Simulation summary

Ag3AuCs2Rb2S2Se2 [P1] was studied in AM05 (remark: doubtful: it includes the strain energy of another functional's geometry), where its energy of mixing from CsRbAg2SSe and CsRbAu2SSe in the Amm2 structure equals -4.541 meV/atom.

Within TM, a (110) film of Ta4VMo (about 9 Å thick, with Cr for the outermost V) is found to have a density of states within about 0.2 eV of the Fermi level of 0.955 states/eV per atom.

the 211 MAX phase AlCHf2 (11-20) surface (t_film = 8.1 Å) was studied in HSEsol, where its density of states within about 0.2 eV of the Fermi level equals 0.509 states/eV per atom.

Within DFT-HSE06, a neutral Sb_{Ga} center in Al2GaP2Sb [Imm2] (relative to the pure elements, supercell of 30 atoms) (remark: doubtful: it includes the strain energy of another functional's geometry) is found to have a formation energy of 2.35 eV.

Within DFT-r2SCAN, a neutral S vacancy in LaYSeS [R3m] (28-atom cell) is found to have a density of states within about 0.4 eV of the Fermi level of 0.506 states/eV per atom.

Within PET-OMAD-S (machine-learned potential), a Nb_{Sc} center (site 1 of 3) in Sc3Zr [C2/m] (1 in every 24 substituted) is found to have a substitution energy of 0.31 eV.

Within DFT-HSE06, TbIr2Si2 [I4/mmm] is found to have a density of states within about 0.2 eV of the Fermi level of 0.241 states/eV per atom, a spin polarisation near the Fermi level of 10.37 % and a largest spin moment on one atom of 6.073 μB. Measurements on it find an ordered moment of 8.1 μB (I, for Tb).

Within MACE-MPA-0 (machine-learned potential), a neutral V_{As} center (site 6 of 6) in ordered Ga0.375Al0.625As [Cm] (relative to the pure elements, supercell of 32 atoms) is found to have a formation energy of 3.22 eV.

The (100) surface of Ni7Al [I4/mmm] (3.5 Å film) was studied in r2SCAN+rVV10, where its density of states within about 0.2 eV of the Fermi level equals 1.028 states/eV per atom, its spin polarisation near the Fermi level equals -66.18 % and its largest spin moment on one atom equals 0.837 μB.

Within DFT-r2SCAN, Cl3RbSn [P21/m] is found to have a volume of 33.3 Å³/atom.

Within EV93, the AlIn4P2Sb3 (010) surface [Cm] (t_film = 4.4 Å) is found to have an ionization energy of 4.79 eV.

Within DFT-r2SCAN, the LuO3Y (0001) surface [R-3] (t_film = 19.8 Å) is found to have a surface energy of 1.59 J/m2.

Co2Cu9Sb [P-3m1] was studied in MACE-MPA-0 (machine-learned potential) (remark: not the ground state), where its transverse speed of sound in a polycrystal equals 2.191 km/s and its elastic Debye temperature equals 313.5 K.

Within MACE-MPA-0 (machine-learned potential), GaNi2Y2 [Immm] is found to have a formation energy of -0.58 eV/atom.

AgAu2Mn [I-4m2] was studied in HSEsol, where its theoretical band gap equals 0.00 eV.

A Cu_{Al} center in L21 AlCo2Ta (1 in every 8 substituted) was studied in r2SCAN+rVV10, where its density of states within about 0.4 eV of the Fermi level equals 0.309 states/eV per atom, its spin polarisation near the Fermi level equals 75.39 %, its net spin moment of the cell equals 14 μB and its largest spin moment on one atom equals 1.093 μB.

Within DFT-r2SCAN, the BiIn2Sb (110) surface [I-42d] (t_film = 4.7 Å) is found to have a theoretical band gap of 1.12 eV.

The (11-20) surface of ZrNb2WN4 [P3m1] (7.4 Å film) was studied in DFT-r2SCAN, where its density of states within about 0.2 eV of the Fermi level equals 0.392 states/eV per atom.

A Pb_{Li} center (site 1 of 2) in wurtz-kesterite Li2Se4SnZn (1 in every 8 substituted) was studied in HISS, where its theoretical widest gap near the Fermi level equals 1.411 eV, its theoretical gap between filled and empty levels equals 0.700 eV, its net spin moment of the cell equals 1 μB and its largest spin moment on one atom equals 0.170 μB. As measured, undoped Li2Se4SnZn (Pc) has a band gap of 2.0 eV (powder, diffuse reflectance).

A P_{O} center (site 1 of 4) in Ga4O7Sr [C2/c] (1 in every 14 substituted) was studied in WC (remark: doubtful), where its net spin moment of the cell equals 0.500 μB and its largest spin moment on one atom equals 0.296 μB.

Within PET-OMat-S (machine-learned potential), Fe substituting for Ir in ScHfIr2 [P4/mmm] (1 in 16) is found to have a substitution energy of 1.30 eV.

Within rMS-RPBEl, Hf3MgN [R-3m] is found to have a density of states within about 0.4 eV of the Fermi level of 0.511 states/eV per atom.

Within r2SCAN+D3(BJ), a neutral V_{Cl} center in ClI2Ti [Ama2] (32-atom host supercell) is found to have a mean outward shift of the defect site's first shell of neighbours of 0.452 Å and a largest shift of a host atom of 0.473 Å.

Within HISS, Co3IrNi2 [P3m1] (remark: doubtful: the run may have ended in a false, metastable or unconverged electronic or spin state) is found to have a largest spin moment on one atom of 2.217 μB.